First-principles data

When Zn (P63/mmc) is measured, the volume is 15.21 Å³/atom (diffraction). r²SCAN predicts that hcp Zn in P63/mmc has a V/N of 14.3 Å³/atom.
As measured, ZrS (P4/nmm) has a volume of 19.88 Å³/atom (diffraction). r²SCAN predicts that NaCl-type zirconium monosulfide has a V/N of 17.8 Å³/atom.
Experimentally, NaSi2N3 (Cmc21) has a volume of 10.59 Å³/atom (293 K, diffraction). r²SCAN predicts that NaSi2N3 in Cmc21 has a V/N of 10.5 Å³/atom.
r²SCAN gives Chevrel phase Mo6MgS8 a V/N of 18.2 Å³/atom.
r²SCAN gives BiPb2Te4 in R-3m a V/N of 35.6 Å³/atom.
r2SCAN+rVV10 gives Rh4LaCsAs4 in P4/mmm a V/N of 21.2 Å³/atom.
In experiments on AuRbTe (P63/mmc), the volume is 32.81 Å³/atom (diffraction). GGA-PBE predicts that AuRbTe in P6_3/mmc has a V/N of 35.2 Å³/atom.
r²SCAN predicts that OsV3Hf2 in R-3m has a V/N of 16.1 Å³/atom.